Simulation summary

| crystal | symmetry | measured | theory | result |
|---|---|---|---|---|
| TlAg₃MgTiO₆ | P-6c2 | - | HSE06 | theoretical least direct gap 2.37 eV; theoretical band gap with spin-orbit coupling 2.32 eV; density 7.06 g/cm³; energy above competing phases 35 meV/atom |
| Ba₂BiAlS₅ | Pnma | - | HSE06 | theoretical least direct gap 3.41 eV; theoretical band gap with spin-orbit coupling 2.92 eV |
| Li₁₆Zn₈Al₁₆Se₃₉ | P1 | - | HSE06 | theoretical least direct gap 3.24 eV; theoretical band gap with spin-orbit coupling 3.20 eV |
| LuP₂O₂N₃ | Pnma | - | HSE06 | theoretical least direct gap 5.30 eV |
| zincblende GeSi | - | Si0.5Ge0.5 (alloy, amorphous): optical gap = 1.45 eV (film, hydrogenated a-Si,Ge:H, about 50 at.% Ge, glow discharge, Tauc plot) | HSE06 | theoretical least direct gap 2.55 eV; theoretical band gap with spin-orbit coupling 1.03 eV |
| TeSe₃O | P1 | - | HSE06 | theoretical least direct gap 2.11 eV |
| Ca₂ScSbN₄ | P2/c | - | HSE06 | theoretical least direct gap 2.66 eV; theoretical band gap with spin-orbit coupling 2.66 eV |
| wurtzite-stannite Cu₂HgSiSe₄ | - | - | r2SCAN | theoretical least direct gap 0.30 eV |
| SrLaInSeS₃ | Pnma | - | HSE06 | theoretical least direct gap 2.46 eV |
| CsNbWO5F2 | Pmn21 | - | HSE06 | theoretical least direct gap 3.32 eV |
| Zn₈Te₂Se₅S | P3m1 | - | HSE06 | theoretical least direct gap 1.30 eV; theoretical band gap with spin-orbit coupling 0.99 eV |
| In₃GaN₄ | Pmc2₁ | - | r2SCAN | theoretical least direct gap 0.47 eV |
| Ge₂SeS | Pmn2₁ | Ge2SeS (alloy, Pnma): smallest direct gap = 1.38 eV (polarised absorption and photoreflectance), band gap = 1.38 eV (polarised absorption and photoreflectance) | HSE06 | theoretical least direct gap 1.61 eV; theoretical band gap with spin-orbit coupling 1.49 eV |
| Ca₂PCl | Fd-3m | - | HSE06 | theoretical least direct gap 2.39 eV; density 2.36 g/cm³; energy above competing phases 17 meV/atom |
| KGaTe₂ | C2/c | - | HSE06 | theoretical least direct gap 2.12 eV; theoretical band gap with spin-orbit coupling 1.90 eV |
| Be2C | Fm-3m | - | HSE06 | theoretical least direct gap 5.14 eV |
| BeZnSi₂As₄ | Pc | - | HSE06 | theoretical least direct gap 1.87 eV; theoretical band gap with spin-orbit coupling 1.55 eV |
| Ge₂NbMo₂Te₅ | I-42m | - | HSE06 | theoretical least direct gap 1.23 eV |
| Al₂SiS | I-42d | - | HSE06 | theoretical least direct gap 2.14 eV |
| CsSc₃O₅ | Cmcm | - | r2SCAN | theoretical least direct gap 4.18 eV |
| MgGa₂Se₄ | Pnnm | MgGa2Se4 (defect chalcopyrite-like, tetragonal, I-4): band gap = 2.96 eV (powder, 300 K, UV-Vis-NIR diffuse reflectance) | HSE06 | theoretical least direct gap 2.34 eV |
| K₃Yb₂(PO₄)₃ | Ia-3d | - | HSE06 | theoretical least direct gap 4.47 eV |
| Bi(OH)₂F | Pmmn | - | HSE06 | theoretical least direct gap 3.51 eV |
| SrZrSe₃ | Pnma | - | HSE06 | theoretical least direct gap 1.50 eV; theoretical band gap with spin-orbit coupling 1.34 eV |
| BaY2CuO5 | Pnma | - | HSE06 | theoretical least direct gap 3.78 eV |
| SrSi₄O₉ | P2₁ | - | HSE06 | theoretical least direct gap 6.66 eV |
| Tl₂HfO₃ | Cmcm | - | r2SCAN | theoretical least direct gap 1.22 eV |
| YAgBr₂Cl₂ | Cmmm | - | HSEsol | theoretical least direct gap 3.50 eV; density 4.05 g/cm³; energy above competing phases 41 meV/atom |
| Sr₃Pu₂O₇ | Cmc2₁ | - | HSE06 | theoretical least direct gap 2.83 eV; theoretical band gap with spin-orbit coupling 2.70 eV |
| ilmenite NaBiO3 | R-3 | density = 6.5 g/cm³ (given as relative density) | r2SCANh | theoretical least direct gap 2.69 eV; density 6.57 g/cm³ |
| Al₃₂AsP₃₁ | Pm | - | HSE06 | theoretical least direct gap 2.08 eV |
| Bi10Ge4O23 | P1 | - | HSE06 | theoretical least direct gap 3.37 eV |